| compound | symmetry | method | mean atomic volume [Å³ per atom] | measured |
|---|---|---|---|---|
| HfZrIn | I4mm | HISS | 22 | - |
| Nb3Rh | Fm-3m | GGA-PBEsol | 16 | Nb3Rh (Pm-3n): volume = 16.73 Å³/atom (diffraction) |